* ordered WSe0.5Te1.5 (space group No. 156): rVV10 cell volume per atom 25.2 Å³ per atom
* hexagonal boron nitride: DFT (LDA) (remark: doubtful) harmonic average of the effective mass of holes over crystal directions 0.955 mₑ
* Ta3CN2 (space group Amm2): DFT-r2SCAN density of states N(E) averaged over approximately EF ± 0.4 eV 0.211 states/eV per atom
* Mo3WTa3 (space group No. 160), -2.25% biaxial strain in the (0001) plane, other dimensions held: DFT-PBEsol calculated bandgap 0.00 eV
* LaCo3B (space group No. 221): MACE-MPA-0 (machine-learned potential) lowest q = 0 optical phonon frequency ν_opt (minus sign if imaginary) 92.37 cm⁻¹
* AsAl3B2N6 (space group No. 156): rev-vdW-DF2 (remark: doubtful) density of states N(E) averaged over approximately EF ± 0.4 eV 0.241 states/eV per atom
* ordered Ge1.5Si0.5C (space group No. 156), at 4 GPa: GFN1-xTB (tight binding) cell volume per atom 16.7 Å³ per atom
* Al5InN6 (space group No. 8), -1.2% biaxial strain in the (100) plane: CHGNet 0.3.0 (machine-learned potential) E_strained − E_unstrained 2.442 meV atom⁻¹, mean in-plane stress σ∥ (positive = tensile) -2.898 GPa
* VHfN2F2 (space group No. 6): DFT-PBEsol unit cell dimension a 4.774 Å, cell parameter along the b axis 3.180 Å, c-axis lattice parameter 4.810 Å, mass density 6.720 g cm⁻³, mean nearest-neighbour (NN) spacing 1.970 Å, β (conventional cell) 90.27 degrees
* GaCa3N3 (space group No. 123): optB88-vdW (remark: doubtful: it includes the strain energy of another functional's geometry) enthalpy of formation -0.96 eV/atom
* GeSb2Se4 (space group I-4m2): PET-OMat-S (machine-learned potential) enthalpy of formation -0.15 eV/atom
* FeMnSr2O6 (space group No. 123), +1.6% biaxial strain in the (100) plane: DFT-PBEsol magnetic moment per atom 0.68 μB per atom
* Sn4CuAg11 (space group No. 42): PBE+D3(BJ) (remark: doubtful: it includes the strain energy of another functional's geometry) enthalpy of formation -0.03 eV/atom
* ordered GaSe0.5S0.5 (space group No. 187): DFT-HSE06 calculated bandgap 1.98 eV
* SnHgS2, two-dimensional crystal: DFT-HSE06 calculated lowest direct bandgap 1.092 eV
* disilicon dinitride oxide (space group No. 36), -2% uniaxial strain along [100]: DFT (LDA) lowest q = 0 optical phonon frequency ν_opt (minus sign if imaginary) 174.9 cm⁻¹
* VHf2SiO8 (space group No. 115), at 1.5 GPa: DFT-PBE cell volume per atom 10.4 Å³ per atom
* B1 lithium chloride: PBEsol+SOC G_VRH 23.57 GPa, Hill-averaged Young's modulus 57.84 GPa, stiffness matrix element C11 63.63 GPa, stiffness matrix element C12 21.11 GPa, stiffness matrix element C44 25.25 GPa; vs measured: shear modulus 19.3 GPa, Young's modulus 47.97 GPa (NaCl structure, polycrystal, 298 K, Voigt-Reuss-Hill average of single-crystal constants, from single-crystal elastic constants), C11 49.4 GPa (300 K), C12 23.1 GPa (single crystal, 300 K), C44 24.6 GPa (rock-salt, single crystal, 298 K)
* zincblende gallium monoarsenide (space group No. 216), +1.5% shear strain between [110] and [001]: HSE06@PBE calculated bandgap 1.20 eV; vs measured: unstrained GaAs (sphalerite, F-43m): band gap 1.43 eV (at Γ)
* Sc2MgGeO6 (space group No. 14), at 15 GPa: DFT-PBEsol (remark: without LO-TO splitting) highest phonon wavenumber at q = 0 (without LO–TO splitting) 744 cm⁻¹
* ordered Hf0.5Zr0.5O2 (space group No. 166): DFT-PBEsol cell volume per atom 10.7 Å³ per atom
* Ag2CuBi (space group P3m1): DFT-PBE mass density 9.858 g cm⁻³, mean nearest-neighbour (NN) spacing 2.777 Å, unit cell dimension a 3.265 Å, c-axis lattice parameter 8.911 Å, Bi-site bond length averaged over the 12 nearest neighbours 3.170 Å
* TiVCo2Si2 (space group Pmn21), +1.5% biaxial strain in the (001) plane: PET-MAD-S 1.6 (machine-learned potential) E_strained − E_unstrained 5.449 meV atom⁻¹, mean in-plane stress σ∥ (positive = tensile) 4.677 GPa
* PtIrGeSi (space group No. 6): MACE-MPA-0 (machine-learned potential) lowest q = 0 optical phonon frequency ν_opt (minus sign if imaginary) 51.62 cm⁻¹